DFT-r2SCAN run on Cs₂HgSnS₄ (cesium mercury tin sulfide) in C2, #5 finished: volume = 32.9 Å^3/atom
optB88-vdW run on MgY₂Cu intermetallic in P4/mmm, #123 finished: volume = 24.0 Å^3/atom
DFT-PBEsol run on Ga2CS in I-42d, -2.4% biaxial strain in the (100) plane (remark: doubtful: two programs disagree under PBEsol) finished: volume = 15.2 Å^3/atom
r²SCAN+D3(BJ)-ATM+SOC run on TlCdRhI₆ (thallium cadmium rhodium iodide) in P312, #149 finished: volume = 38.2 Å^3/atom
rev-vdW-DF2 run on Rb₄HCl₂Br in P2/m, #10 finished: volume = 36.2 Å^3/atom
N12 run on YScAl₄ intermetallic in F-43m, #216 finished: volume = 18.8 Å^3/atom
GAM run on PbSnSSe in P2/m, #10 finished: volume = 29.7 Å^3/atom
DFT-PBEsol run on geikielite (magnesium titanate) in R-3, #148 finished: volume = 10.2 Å^3/atom [lab value: volume 10.25 Å³/atom (diffraction)]
DFT-HSE06 run on Sc₂PdAg intermetallic in Fm-3m, #225 finished: volume = 19.0 Å^3/atom
DFT-PBEsol run on Ti₃GaB (titanium gallium boride) in Pm-3m, #221 finished: volume = 14.9 Å^3/atom
DFT (LDA) run on Y₃As₂Se in C2/m, #12 finished: volume = 23.0 Å^3/atom
DFT (LDA) run on wurtzite zinc oxide finished: volume = 11.4 Å^3/atom [lab value: volume 11.80 Å³/atom (diffraction)]
DFT-r2SCAN run on In₂Al₂AsSb₃ in P3m1, #156 finished: volume = 30.5 Å^3/atom
MS2 run on Cu3Au-type TiIr₃ finished: volume = 14.1 Å^3/atom [lab value: volume 14.21 Å³/atom (diffraction)]
DFT (LDA) run on B1 zinc telluride finished: volume = 21.7 Å^3/atom [lab value: ZnTe (F-43m): volume 28.22 Å³/atom (diffraction)]
DFT-PBEsol run on CaPtWO₆ (calcium platinum tungsten oxide) in P312, #149 finished: volume = 12.9 Å^3/atom